Computed values

Crystal  Symmetry  Case  Functional  Remark  Result  measured
NaBiS2  R-3m  (10-14) surface  r²SCAN+rVV10  -  surface energy 0.40 J/m2  -
monoclinic Ca₂Ga₂GeO₇  P2₁  -  a hybrid's calculation of manganese's light (HSE06 ΔSCF on r²SCAN+U's structure, scaled to measurement)  -  energy of Mn²⁺'s emission 1.854 eV  -
orthorhombic PtSc₄Te  Pnma  -  hybrid DFT (HSE06)  -  calculated band gap 0.00 eV  -
tetragonal Bi₄Pu₂Zn  P-4m2  (001) facet  DFT (r2SCAN)  -  adsorption energy of whole H2 in r2SCAN -0.19 eV  -
omega-tungsten diboride  -  -  DFT (r2SCAN)  with spin-orbit coupling  energy above competing phases 46 meV/atom  -
orthorhombic bismuth antimonate (BiSbO₄)  Pnna  -  hybrid DFT (HSE06)  -  calculated band gap 4.26 eV  -
monoclinic Cu₂HgSSe₃Sn  Cm  (001) facet  the study of adsorption in HSE06+D4 (starting from r²SCAN+rVV10's structures)  on one of two sides that nearly tie  adsorption energy of H by HSE06+D4 0.89 eV  -
cubic aluminum antimonide (AlSb)  F-43m  -  DFT (r2SCAN)  -  electronic permittivity by r2SCAN 10.15  electronic permittivity = 10.24 (zincblende, from refractive index)
monoclinic As₃CuSn₂  Cc  -  DFT (r2SCAN)  -  energy of formation -0.10 eV/atom  -
orthorhombic Lu₃O₇Sb  Cmcm  -  hybrid DFT (HSE06)  -  calculated band gap 4.66 eV  -
tetragonal AlInSrTe₄  P4/nbm  -  DFT (r2SCAN)  -  density 4.90 g/cm³; energy above competing phases -5 meV/atom; cohesive energy 3.38 eV/atom  -
Li24FeNb7O32  R3m  -  HSEsol  -  calculated band gap 3.38 eV  -
tetragonal BaCdFP  P4/nmm  -  HSE06+D3  -  energy of formation -2.02 eV/atom  -
cubic rhodium triantimonide (RhSb₃)  Im-3  (100) facet  r²SCAN+rVV10  -  work function 4.67 eV  -
tetragonal Ge₂HfO₆  P4₂/mnm  -  r²SCAN+rVV10  -  volume 10.3 Å³/atom  -
orthorhombic Cu₄Ge₄La₃  Immm  -  DFT (r2SCAN)  -  calculated band gap 0.00 eV  -